Calculated properties

Calculations on CaCdZnS3 (Cm, monoclinic) with r²SCAN+D3(BJ)-ATM yield a mean electron mass of 0.26 electron masses.

Experiment gives unstrained Mn2CoSn (F-43m) a saturation moment per atom of 0.745 μB (polycrystal, 5 K, SQUID). With PBEsol+SOC, we obtain for Mn2CoSn (F-43m) (-2% biaxial strain in the (111) plane) (remark: doubtful: the run may have ended in a false, metastable or unconverged electronic or spin state) a net moment of 1.87 μB per atom.

With MACE-MPA-0 (machine-learned potential), we obtain for CoPdAgIn (Pmmm, orthorhombic) a bulk modulus of 116 GPa.

Calculations on YTlSTe (R3m) with PET-MAD-S 1.6 (machine-learned potential) yield a lowest optical phonon at the zone centre (negative if imaginary) of 45.23 cm⁻¹, a mean lattice thermal conductivity at 300 K of 1.408 W/(m K), a lattice thermal conductivity across the c axis at 300 K of 1.691 W/(m K), a lattice thermal conductivity along the c axis at 300 K of 0.843 W/(m K) and a mean lattice thermal conductivity at 300 K with a single isotope of each element of 1.413 W/(m K).

In experiments on Ti2N (I41/amd), the volume is 12.58 Å³/atom (diffraction). Calculations on Ti2N (P-3m1) with HSE06 yield a volume of 12.2 Å³ per atom.

Calculations on Cs4BeAs2 (R-3m) (on the lattice of Cs4BeP2) with DD-RSH-CAM+SOC yield a calculated smallest direct gap of 2.517 eV.

Experiment gives unstrained ZnWO4 (P2/c) a volume of 11.07 Å³/atom (293 K, diffraction). Calculations on monoclinic ZnWO4 (uniaxial strain ∥ [010]: +2%) with r2SCAN yield a volume of 11.1 Å³ per atom.

With PBEsol, we obtain for In2SeI4 (I4/mmm, tetragonal) a volume of 38.1 Å³ per atom.

Calculations on Al4As3Bi (P-43m, cubic) with GAM yield a lowest optical phonon at the zone centre (negative if imaginary) of 73.13 cm⁻¹.

With TASK, we obtain for ordered CaSe0.5Te0.5 (P4/mmm, tetragonal) a calculated band gap of 3.03 eV.

Calculations on W2Co6AlCu3 (I4mm, tetragonal) with HSE06 (remark: doubtful: the cell isn't fully relaxed) yield a volume of 12.7 Å³ per atom.

Calculations on CSi3 (R-3m, rhombohedral) with MACE-MPA-0 (machine-learned potential) (remark: without LO-TO splitting) yield a top optical phonon of 619 cm⁻¹.

With PET-OMAD-S (machine-learned potential), we obtain for Ta2Si (I4/mcm, tetragonal) (+1.5% equibiaxial strain in (001)) an energy relative to the unstrained cell of 6.444 meV/atom and a mean in-plane stress, positive in tension of 4.329 GPa.

Experimentally, PdTe2 (P-3m1) has a volume of 23.90 Å³/atom (113 K, diffraction). With LDA, we obtain for merenskyite (PdTe2) a volume of 23.5 Å³ per atom.

With r2SCAN, we obtain for Ta3V (P2/m, monoclinic) an electron-phonon coupling constant λ of 1.275 and an electrons' mean free path at 300 K of 2.085 nm.

Calculations on TiTa2N (P4/nmm) with PET-OMAD-S (machine-learned potential) yield a bulk modulus of 198 GPa.